DFT (PBEsol) run on Ge₂NbO₈Y [I4̄], +2% strain along the [100] axis, no transverse cell relaxation (remark: doubtful) finished: hole conductivity effective mass (directional harmonic mean) = 1.413 m₀
PW91 run on BrClCo, freestanding sheet, +1.5% in-plane biaxial strain finished: electron affinity χ = 6.01 eV
DFT (PBE) run on AuSn2 [I4/mmm] finished: density of states within about 0.2 eV of the Fermi energy = 0.363 states/eV per atom, ⟨v_F⟩ = 9.395 10⁵ m/s
PET-OMat-S (machine-learned potential) run on AlInMg₃O₆ [R3m], at 10 GPa finished: cell volume per atom = 11.4 Å³/atom
MACE-MPA-0 (machine-learned potential) run on C₂Ge₃Si₄Sn [Cm], biaxially strained by +2% in the (001) plane, cell otherwise fixed finished: strain energy E_s = 7.923 meV/atom, mean biaxial stress (tension positive) = 3.349 GPa
DFT-LDA run on GaAlBi2 [P3m1], -2.4% uniaxial strain along [0001], other dimensions held (remark: doubtful: the k-mesh, or the interpolation on it, may be too coarse) finished: density of states within about 0.2 eV of the Fermi energy = 0.046 states/eV per atom
PBE+U run on AsCoO₅Pb [C2/m] finished: formation enthalpy = -1.44 eV/atom
PBE+D3(BJ) run on In₃SSe₂ [Cm], -1.5% equibiaxial strain in (001) finished: cell volume per atom = 27.8 Å³/atom
DFT (PBEsol) run on F₁₂GaRb₄Ta [P3̄m1] finished: formation enthalpy = -3.00 eV/atom
RPBE run on PtTi₂ [Immm] finished: density of states within about 0.4 eV of the Fermi energy = 1.482 states/eV per atom
PET-OMAD-S (machine-learned potential) run on ordered CuS₀.₅Te₀.₅ [P3m1] finished: Hill shear modulus = 10.46 GPa, Young's modulus (Voigt–Reuss–Hill average) = 29.97 GPa, elastic stiffness constant C11 = 81.81 GPa, elastic stiffness constant C12 = 67.16 GPa, elastic stiffness constant C13 = 67.59 GPa, elastic stiffness constant C33 = 112.0 GPa
PW91 run on Ge₅Sn [I4̄m2] finished: density of states within about 0.2 eV of the Fermi energy = 0.064 states/eV per atom
PET-OMat-S (machine-learned potential) run on T2-B₂SiV₅, +1.6% equibiaxial strain in (100) finished: cell volume per atom = 11.5 Å³/atom; vs experiment: unstrained B2SiV5 (I4/mcm): volume = 11.38 Å³/atom (diffraction)
DFT (PBEsol) run on AlAu₆F₁₂Ga [R3̄m], at 10 GPa finished: cell volume per atom = 12.7 Å³/atom
DFT (PBEsol) run on ordered In₀.₅Al₀.₅Sb [Cm], +0.75% equibiaxial strain in (010) finished: hole conductivity effective mass (directional harmonic mean) = 0.078 m₀, strain energy E_s = 1.036 meV/atom, mean biaxial stress (tension positive) = 0.701 GPa
HSE06@PBE run on M-type lutetium orthotantalate finished: computed minimum vertical band gap = 6.171 eV
PET-MAD-S 1.6 (machine-learned potential) run on Ba₂BiO₆Ta [Pmm2], +1% strain applied along the [001] axis finished: cell volume per atom = 17.6 Å³/atom
DFT (PBE) run on Sb₂SeTe₂, freestanding sheet finished: ionisation energy = 4.74 eV
GFN1-xTB (tight binding) run on ordered In₀.₂₅Ga₀.₇₅P [R3m], +2.4% strain along the [11̄00] axis, no transverse cell relaxation finished: strain energy E_s = 4.907 meV/atom, σ_uniaxial (tensile > 0) = 2.776 GPa
DFT (PBEsol) run on In2Ga2AlP5 [F222] (remark: doubtful: it relaxed to a cell whose proportions differ from the given one's by over 8%) finished: cell volume per atom = 22.2 Å³/atom
PBE+D3(BJ) run on InGa3Te4 [P3m1] (remark: without LO-TO splitting) finished: maximum zone-center phonon frequency (no LO-TO splitting) = 277 cm^-1
DFT (PBEsol) run on Ba₂O₆TaTi [P4/mmm], +0.5% equibiaxial strain in (001) finished: lattice parameter a = 4.053 Å, c-axis length = 8.048 Å, theoretical density = 7.529 g/cm^3, mean nearest-neighbour distance = 2.169 Å, minimum distance from Ta to its nearest neighbors = 1.998 Å, longest Ta–neighbour distance in the first coordination sphere = 2.027 Å
DFT (PBE) run on V6W6Fe [R-3m] finished: maximum local spin moment = 1.120 μ_B
MACE-MPA-0 (machine-learned potential) run on RbLiTa2O6 [Pmm2] finished: Hill shear modulus = 75.59 GPa, Young's modulus (Voigt–Reuss–Hill average) = 188.6 GPa, Poisson's ratio from the Hill-averaged bulk and shear moduli = 0.247, longitudinal wave velocity of the polycrystalline aggregate = 5.719 km/s, aggregate shear-wave velocity V_S = 3.314 km/s, Debye temperature from elastic constants = 462.4 K
vdW-DF2 run on beta-quartz silicon(IV) oxide, +0.5% strain applied along the [0001] axis finished: cell volume per atom = 14.4 Å³/atom; vs experiment: unstrained SiO2 (P6222): volume = 13.23 Å³/atom (diffraction)
DFT (PBE) run on Au₂Mn₂P [Cccm] finished: cell volume per atom = 16.6 Å³/atom
DFT-LDA run on B₃NP₂ [P3m1] finished: computed minimum vertical band gap = 0.643 eV
DFT (PBE) run on Cu₃Ni₃Sn₂ [Pm], at 2.5 GPa finished: computed bandgap energy = 0.00 eV
MACE-MPA-0 (machine-learned potential) run on LiPrTl2 [R-3m] finished: cell volume per atom = 26.5 Å³/atom
PW91 run on MoN₃W₂ [R32], ordered R32 structure with 67% unlike-atom pairs finished: density of states within about 0.4 eV of the Fermi energy = 0.532 states/eV per atom
SevenNet-0 (machine-learned potential) run on Mn6PbGe [P-6m2] finished: elastic stiffness constant C44 = 24.27 GPa
DFT (PBE) run on NScZr₃ [Pm3̄m], at 1.5 GPa finished: computed bandgap energy = 0.00 eV